{"compound": "trigonal InGe2SbTe5", "space_group": "P3m1", "method": "rev-vdW-DF2", "E_form [eV atom⁻¹]": -0.15}
{"compound": "hexagonal Al4TiLa", "space_group": "P6/mmm", "system": "+3% uniaxial strain along [11-20]", "method": "PET-MAD-S 1.6 (machine-learned potential)", "remark": "without LO-TO splitting", "highest phonon wavenumber at q = 0 (without LO–TO splitting) [cm⁻¹]": 358}
{"compound": "monoclinic GaSe", "space_group": "C2/m", "method": "SevenNet-0+D3(BJ) (machine-learned potential)", "remark": "without LO-TO splitting", "highest phonon wavenumber at q = 0 (without LO–TO splitting) [cm⁻¹]": 288, "experiment": "GaSe (ε, P-6m2): highest zone-centre phonon 307.8 cm⁻¹ (single crystal, 298 K, A1', highest Raman-active mode, Raman scattering)"}
{"compound": "orthorhombic FeCuBaAs2", "space_group": "F222", "method": "PET-OMat-S (machine-learned potential)", "E_form [eV atom⁻¹]": -0.48}
{"compound": "2H-Ag", "method": "revPBE+D3(BJ)", "density of electronic states g(E) within roughly 0.2 eV on either side of the Fermi level [states/eV per atom]": 0.282, "mean carrier speed at the Fermi energy [10⁵ m/s]": 13.21}
{"compound": "tetragonal In2NiCo", "space_group": "P4/mmm", "system": "-1.6% biaxial strain in the (001) plane", "method": "GGA-PBEsol", "calculated energy band gap [eV]": 0.00}
{"compound": "Au5CuSn6", "space_group": "P-3m1", "system": "-0.8% biaxial strain in the (0001) plane", "method": "r2SCAN meta-GGA", "out-of-plane strain normal to (0001) [%]": 0.557}
{"compound": "trigonal AlScCu2O4", "space_group": "P-3m1", "method": "GGA-PBEsol", "calculated energy band gap [eV]": 1.85}
{"compound": "Pt2Si", "space_group": "I4/mmm", "system": "+1.5% uniaxial strain along [001], other dimensions held", "method": "DFT-LDA", "density of electronic states g(E) within roughly 0.2 eV on either side of the Fermi level [states/eV per atom]": 0.239, "mean carrier speed at the Fermi energy [10⁵ m/s]": 11.01, "energy relative to the unstrained structure [meV atom⁻¹]": 2.824, "σ_uniaxial (tensile > 0) [GPa]": 4.248}
{"compound": "orthorhombic Mo3WSe8", "space_group": "Pmm2", "system": "+0.75% biaxial strain in the (010) plane", "method": "rev-vdW-DF2", "calculated smallest direct gap [eV]": 1.136}
{"compound": "monoclinic TiZrN2O", "space_group": "Cc", "system": "-2% biaxial strain in the (001) plane", "method": "GGA-PBE", "calculated energy band gap [eV]": 1.69}
{"compound": "zinc blende CdO", "method": "r2SCAN meta-GGA", "mean atomic volume [Å3/atom]": 16.5, "experiment": "CdO (Fm-3m): volume 12.95 Å³/atom (diffraction)"}
{"compound": "hexagonal Cr2VN3", "space_group": "P-6m2", "method": "GGA-PBEsol", "mean atomic volume [Å3/atom]": 8.0}
{"compound": "tetragonal MnBaSb2", "space_group": "I4/mmm", "system": "at 8 GPa", "method": "GGA-PBEsol", "magnetic moment [Bohr magnetons per atom]": 0.01}
{"compound": "BaSrZr2O6", "space_group": "Amm2", "system": "+1.5% biaxial strain in the (100) plane", "method": "GGA-PBEsol", "me* [m_0]": 0.62}
{"compound": "hexagonal SnAgSc2N4", "space_group": "P-6m2", "method": "DFT-LDA", "density of electronic states g(E) within roughly 0.2 eV on either side of the Fermi level [states/eV per atom]": 0.291}
{"compound": "orthorhombic Zr3HfO8", "space_group": "Cmmm", "system": "at 6 GPa", "method": "GGA-PBEsol", "calculated smallest direct gap [eV]": 3.414}
{"compound": "orthorhombic MnS", "space_group": "Cmc2_1", "system": "-0.75% uniaxial strain along [100]", "method": "GGA-PBEsol", "cell parameter a [angstrom]": 3.791, "lattice parameter b [angstrom]": 6.427, "lattice parameter c [angstrom]": 6.348, "mass density [g cm⁻³]": 3.736, "mean NN distance [angstrom]": 2.316, "minimum first-shell coordination distance d_min of S [angstrom]": 2.316, "experiment": "unstrained MnS (cubic): density 3.99 g/cm³ (298 K)"}
{"compound": "monoclinic Li7NaO4", "space_group": "Cm", "system": "+1% biaxial strain in the (010) plane", "method": "revTPSS", "remark": "doubtful", "harmonic mean of the directional hole effective masses [m_0]": 2.250}
{"compound": "monoclinic SnNbSe2Te2", "space_group": "P2/m", "system": "-1.5% biaxial strain in the (001) plane", "method": "PBE+D3(BJ)", "calculated energy band gap [eV]": 0.00}
{"compound": "orthorhombic BiNiCa", "space_group": "Pnma", "method": "GGA-PBE", "E_form [eV atom⁻¹]": -0.46}
{"compound": "trigonal MoWSi2C4", "space_group": "P3m1", "system": "P3m1 order with 30% unlike pairs", "method": "SevenNet-l3i5 (machine-learned potential)", "E_form [eV atom⁻¹]": 0.18}
{"compound": "rutile GeO2", "space_group": "P42/mnm", "system": "-0.8% uniaxial strain along [100]", "method": "HSE06@PBE", "calculated energy band gap [eV]": 2.99, "experiment": "unstrained GeO2 (rutile, P42/mnm): band gap 4.68 eV (10 K, optical absorption)"}
{"compound": "ErMnAs3", "space_group": "Pbcm", "method": "GGA-PBE", "cell parameter a [angstrom]": 11.94, "lattice parameter b [angstrom]": 5.655, "lattice parameter c [angstrom]": 5.508}
{"compound": "rhombohedral Hg2SeTe", "space_group": "R3m", "system": "at 3 GPa", "method": "MACE-MPA-0 (machine-learned potential)", "remark": "without LO-TO splitting", "highest phonon wavenumber at q = 0 (without LO–TO splitting) [cm⁻¹]": 150}
{"compound": "trigonal Al2SrSi2", "space_group": "P-3m1", "method": "MACE-MPA-0 (machine-learned potential)", "mean atomic volume [Å3/atom]": 22.6}
{"compound": "rhombohedral SiC", "space_group": "R3m", "system": "at 9 GPa", "method": "GGA-PBEsol", "cell parameter a [angstrom]": 2.811, "lattice parameter c [angstrom]": 34.97, "mass density [g cm⁻³]": 3.338, "mean NN distance [angstrom]": 1.785, "minimum first-shell coordination distance d_min of C [angstrom]": 1.505, "longest C bond length in the first coordination shell [angstrom]": 1.874, "experiment": "SiC (moissanite, hexagonal, Z = 6, P63mc) at ambient pressure: density 3.218 g/cm³"}
{"compound": "SnBiSbS4", "system": "sheet", "method": "r2SCAN meta-GGA", "remark": "doubtful", "VBM depth below vacuum [eV]": 5.92}
{"compound": "hexagonal TaScSe2Te2", "space_group": "P-6m2", "method": "PBE+D3(BJ)", "density of electronic states g(E) within roughly 0.2 eV on either side of the Fermi level [states/eV per atom]": 0.888}
{"compound": "orthorhombic MoWO6", "space_group": "Pmm2", "system": "+3% uniaxial strain along [100], other dimensions held", "method": "PET-OMat-S (machine-learned potential)", "energy relative to the unstrained structure [meV atom⁻¹]": 18.66, "σ_uniaxial (tensile > 0) [GPa]": 13.42}
{"compound": "NbWS2Se2", "space_group": "P3m1", "system": "-2.4% biaxial strain in the (0001) plane, other dimensions held", "method": "MS2", "density of electronic states g(E) within roughly 0.2 eV on either side of the Fermi level [states/eV per atom]": 0.442}
{"compound": "tetragonal Ga4P2AsSb", "space_group": "P-42m", "system": "on the lattice of In4P2AsSb", "method": "GGA-PBE", "mean NN distance [angstrom]": 2.653, "⟨d⟩ from the Ga site to its 4 NNs [angstrom]": 2.681}